Calculated properties

tetragonal niobium diboride (NbB2) [I41/amd] was studied in DFT (r2SCAN), where its resistivity at 300 K (a) equals 9.2 μΩ cm and its resistivity at 300 K (c) equals 10 μΩ cm. Experimentally, NbB2 (AlB2 type, P6/mmm) has a resistivity of 32 μΩ cm (298 K). Experimentally, NbB2 (P6/mmm) has a resistivity of 12 μΩ cm (293 K).
CaRuAsF [P4/nmm] was studied in DFT (r2SCAN), where its resistivity at 300 K (a) equals 20 μΩ cm and its resistivity at 300 K (c) equals 9000 μΩ cm.
Within DFT (r2SCAN), orthorhombic Hf3AlN [Cmcm] is found to have a resistivity at 300 K (a) of 15 μΩ cm, a resistivity at 300 K (b) of 120 μΩ cm and a resistivity at 300 K (c) of 40 μΩ cm.
tetragonal SrYSn6 [P4/mmm] was studied in PBEsol+SOC, where its resistivity at 300 K (a) equals 26 μΩ cm and its resistivity at 300 K (c) equals 25 μΩ cm.
hexagonal Y5Ge3 [P63/mcm] was studied in DFT (r2SCAN), where its resistivity at 300 K (a) equals 130 μΩ cm and its resistivity at 300 K (c) equals 120 μΩ cm. As measured, it has a resistivity of 130 μΩ cm (298 K).
hexagonal LaNiZn [P-62m] was studied in DFT (r2SCAN), where its resistivity at 300 K (a) equals 92 μΩ cm and its resistivity at 300 K (c) equals 53 μΩ cm.
tetragonal EuCuGa3 [I4mm] was studied in DFT-PBEsol, where its resistivity at 300 K (a) equals 19 μΩ cm and its resistivity at 300 K (c) equals 18 μΩ cm.
rhombohedral calcium subnitride (Ca2N) [R-3m] was studied in DFT (r2SCAN), where its resistivity at 300 K (a) equals 6.7 μΩ cm and its resistivity at 300 K (c) equals 140 μΩ cm.
Within DFT (r2SCAN), tetragonal ZrNi2Si2 [I4/mmm] is found to have a resistivity at 300 K (a) of 16 μΩ cm and a resistivity at 300 K (c) of 8.6 μΩ cm.
tetragonal Ti4Ru5Zn [P4/mmm] was studied in DFT (r2SCAN), where its resistivity at 300 K (a) equals 12 μΩ cm and its resistivity at 300 K (c) equals 13 μΩ cm.
Within PBEsol+SOC, tetragonal SrZnBi2 [I4/mmm] is found to have a resistivity at 300 K (a) of 100 μΩ cm and a resistivity at 300 K (c) of 360 μΩ cm.
hexagonal BaPd5 [P6/mmm] was studied in DFT (r2SCAN), where its resistivity at 300 K (a) equals 31 μΩ cm and its resistivity at 300 K (c) equals 22 μΩ cm.
Within DFT (r2SCAN), tetragonal BaPd2P4 [I4/mmm] is found to have a resistivity at 300 K (a) of 40 μΩ cm and a resistivity at 300 K (c) of 82 μΩ cm.
orthorhombic SrAu3In3 [Pmmn] was studied in DFT (r2SCAN), where its resistivity at 300 K (a) equals 18 μΩ cm, its resistivity at 300 K (b) equals 23 μΩ cm and its resistivity at 300 K (c) equals 28 μΩ cm.
Within DFT (r2SCAN), Cu3Si [I4/mmm] is found to have a resistivity at 300 K (a) of 5.4 μΩ cm and a resistivity at 300 K (c) of 6.7 μΩ cm. Experimentally, Cu3Si (phase not stated) has a resistivity of 53 μΩ cm (film, 293 K).
tetragonal lutetium nickel borocarbide (LuNi2B2C) [I4/mmm] was studied in DFT (r2SCAN), where its resistivity at 300 K (a) equals 41 μΩ cm and its resistivity at 300 K (c) equals 43 μΩ cm. In the lab, it shows a resistivity of 46.8 μΩ cm (single crystal, in the basal plane, 295 K, in-plane resistivity) and a resistivity of 36 μΩ cm (single crystal, 300 K, dc transport).
orthorhombic lithium superoxide (LiO2) [Immm] was studied in DFT (r2SCAN), where its resistivity at 300 K (a) equals 60 μΩ cm, its resistivity at 300 K (b) equals 54 μΩ cm and its resistivity at 300 K (c) equals 75 μΩ cm.
Within DFT (r2SCAN), CaLa4Te5 [I4/mmm] is found to have a resistivity at 300 K (a) of 33 μΩ cm and a resistivity at 300 K (c) of 72 μΩ cm.
Within DFT (r2SCAN), hexagonal Nb3Te4 [P63/m] is found to have a resistivity at 300 K (a) of 3300 μΩ cm and a resistivity at 300 K (c) of 170 μΩ cm.
Within PBEsol+SOC, orthorhombic TaMo3 [Immm] is found to have a resistivity at 300 K (a) of 4.5 μΩ cm, a resistivity at 300 K (b) of 4.3 μΩ cm and a resistivity at 300 K (c) of 5.9 μΩ cm.
trigonal HfZr2C3 [P-3m1] was studied in DFT (r2SCAN), where its resistivity at 300 K (a) equals 16 μΩ cm and its resistivity at 300 K (c) equals 16 μΩ cm.
Within PBEsol+SOC, hexagonal YZnSn [P63/mmc] is found to have a resistivity at 300 K (a) of 19 μΩ cm and a resistivity at 300 K (c) of 39 μΩ cm.
Within DFT-PBEsol, tetragonal Mn3Pt [P-4m2] is found to have a resistivity at 300 K (a) of 84 μΩ cm and a resistivity at 300 K (c) of 98 μΩ cm. In the lab, Mn3Pt (cubic L1_2, Pm-3m) shows a resistivity of 65 μΩ cm (single crystal, 300 K, electrical transport).
BaMg2InGa [I4mm] was studied in DFT (r2SCAN), where its resistivity at 300 K (a) equals 22 μΩ cm and its resistivity at 300 K (c) equals 14 μΩ cm.
rhombohedral TmAu3Al7 [R-3c] was studied in DFT (r2SCAN), where its resistivity at 300 K (a) equals 14 μΩ cm and its resistivity at 300 K (c) equals 42 μΩ cm.
LaZnSn [P63/mmc] was studied in DFT (r2SCAN), where its resistivity at 300 K (a) equals 47 μΩ cm and its resistivity at 300 K (c) equals 100 μΩ cm.
ZrPd2Pt5 [I4/mmm] was studied in PBEsol+SOC, where its resistivity at 300 K (a) equals 28 μΩ cm and its resistivity at 300 K (c) equals 110 μΩ cm.
Within PBEsol+SOC, tetragonal Nb2MoSn [P42/mmc] is found to have a resistivity at 300 K (a) of 99 μΩ cm and a resistivity at 300 K (c) of 88 μΩ cm.
Within DFT (r2SCAN), orthorhombic LaNi2Ga5 [Immm] is found to have a resistivity at 300 K (a) of 13 μΩ cm, a resistivity at 300 K (b) of 22 μΩ cm and a resistivity at 300 K (c) of 15 μΩ cm.
Within PBEsol+SOC, Zr4C2SbSe [P-6m2] is found to have a resistivity at 300 K (a) of 20 μΩ cm and a resistivity at 300 K (c) of 41 μΩ cm.
trigonal MgAl2Si2 [P-3m1] was studied in DFT (r2SCAN), where its resistivity at 300 K (a) equals 79 μΩ cm and its resistivity at 300 K (c) equals 62 μΩ cm.
Within PBEsol+SOC, tetragonal VWMo6 [P4/mmm] is found to have a resistivity at 300 K (a) of 7.0 μΩ cm and a resistivity at 300 K (c) of 7.4 μΩ cm.